r²SCAN run on TaNb₂Pd₆Al₃ (space group Cmmm) finished: mass density = 9.966 g/cm^3, mean NN distance = 2.657 angstrom, unit cell dimension a = 4.083 angstrom, cell length b = 12.26 angstrom, lattice constant c = 7.231 angstrom, mean interatomic distance between niobium and its 12 nearest neighbouring atoms = 2.879 angstrom
r²SCAN run on Ti4Rh3Au5 (space group C2/m) finished: mass density = 12.99 g/cm^3, mean NN distance = 2.689 angstrom, unit cell dimension a = 8.005 angstrom, cell length b = 8.008 angstrom, lattice constant c = 6.248 angstrom, conventional unit-cell parameter β = 108.6 °
r²SCAN run on NiSiP (space group F-43m) finished: mass density = 4.791 g/cm^3, mean NN distance = 2.367 angstrom, unit cell dimension a = 5.465 angstrom, average of the 4 shortest interatomic distances from the Si site = 2.367 angstrom
HSE06 run on beta-lithium nitride (space group P6₃/mmc) finished: mass density = 1.739 g/cm^3, mean NN distance = 2.037 angstrom, unit cell dimension a = 3.506 angstrom, lattice constant c = 6.248 angstrom, mean interatomic distance between nitrogen and its 11 nearest neighbouring atoms = 2.175 angstrom; vs observed: a = 3.552, c = 6.311 Å (powder, 293 K); Li3N (hexagonal, P6/mmm): density 1.27 g/cm³ (298 K)